Simulation summary

According to r²SCAN+D3(BJ), BiSb3Se6 [No. 8] (remark: doubtful: the gap is so narrow that the bands may be inverted) has a hole mass (harmonic mean over directions) of 0.241 m_e.
At the r²SCAN level, RuLaBa2O6 [No. 148] shows a magnetic moment of 0.30 μB/atom.
At the HSE06 level, a neutral germanium vacancy (V_Ge) in a sheet of GeS2 (cell size N_atoms = 36) shows an ionization potential of 6.63 eV.
At the PET-OMat-S+D3(BJ) (machine-learned potential) level, Hg3CdSeTe3 [No. 8] shows a transverse speed of sound in a polycrystal of 1.248 km/s and an elastic Debye temperature of 129.9 K.
According to HSE06@PBE, Ga3AlO6 [No. 8] has a calculated widest gap near the Fermi level of 4.491 eV and a calculated gap between filled and empty levels of 4.491 eV. Experiment gives Al0.5Ga1.5O3 (alloy, monoclinic beta, C2/m) a band gap of 5.15 eV (film, XPS energy loss onset).
At the HSE06 level, an atomically thin sheet of Sc4S3Se3 shows a calculated widest gap near the Fermi level of 2.433 eV and a calculated gap between filled and empty levels of 2.433 eV.
At the PBEsol level, the MoHfP(10-10) surface [No. 189] (6.0 Å thick layer) (remark: doubtful: the k-mesh, or the interpolation on it, may be too coarse) shows a density of states within about 0.2 eV of the Fermi level of 0.632 states/eV per atom.
At the PBEsol level, the TiTaSi4(110) surface [No. 22] (4.1 Å thick layer) shows a mean distance to the nearest neighbour of 2.507 Å, a distance between the film's outermost nuclei of 2.323 Å and a shortest distance between two atoms of 2.467 Å.
According to PBEsol, the (11-20) surface of MgCdZn3S5 [R3m] (5.8 Å film) has a mean distance to the nearest neighbour of 2.303 Å, a distance between the film's outermost nuclei of 4.481 Å and a shortest distance between two atoms of 2.235 Å.
According to PBE, the VScC2(11-20) surface [No. 166] (7.7 Å thick layer) has a density of states within about 0.2 eV of the Fermi level of 0.411 states/eV per atom.
According to r²SCAN+SOC, a neutral Ti-on-W antisite in WTiC2 [P-6m2] (32-atom cell) has a density of states within about 0.4 eV of the Fermi level of 0.348 states/eV per atom.
At the PET-OMAD-S (machine-learned potential) level, a substitutional gallium impurity at the silicon site (Ga_Si) in TaSiAs [No. 129] (site fraction 1/8) shows a substitution energy of 0.50 eV.
According to vdW-DF, Cu4YLi [No. 216] has a density of states within about 0.4 eV of the Fermi level of 0.500 states/eV per atom.
According to PET-OMAD-S (machine-learned potential), a substitutional gallium impurity at the silicon site (Ga_Si) (next to 1 C) in Si3CGe2 [No. 156] (site fraction 1/12) has a substitution energy of 0.48 eV.
According to r²SCAN+D3(BJ), an atomically thin sheet of AlSe [No. 12] (number of layers: 2) has a hole mass (harmonic mean over directions) of 1.198 m_e.
According to LDA, the AlGa2NAs2(100) surface [No. 119] (5.6 Å thick layer) has a work function of 4.89 eV.
At the r²SCAN level, the (11-20) surface of BaAlSi [P-6m2] (10.7 Å film) shows a mean distance to the nearest neighbour of 2.811 Å, a distance between the film's outermost nuclei of 9.472 Å and a shortest distance between two atoms of 2.432 Å.
At the PET-MAD-S 1.6 (machine-learned potential) level, W2MoSi3Ge3 [C2] shows a volume of 14.1 Å³/atom.
According to r²SCAN+rVV10, an atomically thin sheet of MoWSTe3 [No. 8] (number of layers: 3) has a calculated smallest direct gap of 0.573 eV.
According to r²SCAN, a substitutional hafnium impurity at the titanium site (Hf_Ti) (site 4 of 4) in VTaTi6C4 [No. 8] (site fraction 1/12) has a density of states within about 0.4 eV of the Fermi level of 0.596 states/eV per atom.
According to HSE03, AlBN2 [No. 156] has a calculated band gap of 5.22 eV.
According to SCAN, Au2Cs2I3Cl3 [No. 42] has a calculated band gap of 1.27 eV.
At the PBE level, the (010) surface of In4GaSb5 [Cm] (4.6 Å film) shows a mean distance to the nearest neighbour of 2.763 Å, a distance between the film's outermost nuclei of 3.176 Å and a shortest distance between two atoms of 2.645 Å.
According to r²SCAN, a neutral tin vacancy (V_Sn) in SnSiO4 [No. 113] (cell size N_atoms = 24) has a mean outward shift of the defect site's first shell of neighbours of 0.075 Å and a largest shift of a host atom of 0.110 Å.
At the PET-OMat-S (machine-learned potential) level, Sn substituting for In (site 1 of 2) in ScIn2Al3N6 [P3m1] (1 in 6) shows a substitution energy of -0.04 eV.
According to PBE, ZnCdSn2O6 [R3] has a transverse speed of sound in a polycrystal of 2.373 km/s and an elastic Debye temperature of 340.9 K.
At the PBE+D3(BJ) level, a neutral selenium-on-sulfur antisite defect (Se_S) in Sb2SSeI2 [No. 11] (supercell size: 24 atoms, reference: pure elements) shows a formation energy of 0.23 eV.
According to r²SCANh, Au2Pb [I41/amd] has a calculated band gap of 0.00 eV. In experiments on Au2Pb (Fd-3m), the band gap is 0 eV (a metal, no gap).
At the PBEsol level, Cl substituting for S in CdZn3SeSTe2 [Cm] (1 in 4) (remark: doubtful: it includes the strain energy of another functional's geometry) shows a substitution energy of 0.93 eV.
At the PET-OMAD-S (machine-learned potential) level, a neutral cadmium vacancy (V_Cd) (site 7 of 8) in Cd8Se5Te3 [No. 8] (supercell size: 32 atoms, reference: pure elements) shows a formation energy of 2.57 eV.
According to rSCAN, the BSbO4(100) surface [No. 82] (9.6 Å thick layer) has a calculated band gap of 3.13 eV.
At the PBE level, the HfSi(10-10) surface [No. 194] (13.0 Å thick layer) shows a mean distance to the nearest neighbour of 2.684 Å, a distance between the film's outermost nuclei of 11.62 Å and a shortest distance between two atoms of 2.660 Å.